Computed values

Compound & Space group & System & lab value & Method & Remark & Result \\
\hline
FeCoPtNi & R3m, #160 & - & Fe0.25Co0.25Ni0.25Pt0.25 (alloy, Fm-3m): saturation moment per atom = 1.456 μB (50 K, isothermal magnetization curve) & r2SCAN meta-GGA & - & net magnetic moment 1.5 μB/atom \\
SiGeN₂O & Cm, #8 & 1 + 1 superlattice & - & DFT (PBE) & doubtful & hole mass (harmonic mean over directions) 3.000 m_e \\
Ti2TaVMo2 & Pmma & 2 + 2 superlattice & - & DFT (PBEsol) & - & volume 16 Å³/atom \\
VWFe₄Al₂ & P4/mmm, #123 & 1 + 1 superlattice & - & DFT (PBE) & - & largest spin moment on one atom 0.246 μB \\
RuPtNi₂Si₄ & Pm, #6 & - & - & DFT-LDA & - & calculated band gap 0.0 eV \\
Zr₂TaNbC₂N₂ & Pm, #6 & 1 + 1 superlattice & - & PET-OMat-S (machine-learned potential) & - & formation energy -1.1 eV/atom \\
HfSn₃Se₄S₄ & Cm, #8 & 2 + 2 superlattice & - & optB88-vdW & - & formation energy -0.7 eV/atom \\
ordered AlSe₀.₅S₀.₅ & - & atomically thin sheet, two layers, parallel, Se over a hollow & - & BLYP+D3 & doubtful & ionization energy 5.4 eV \\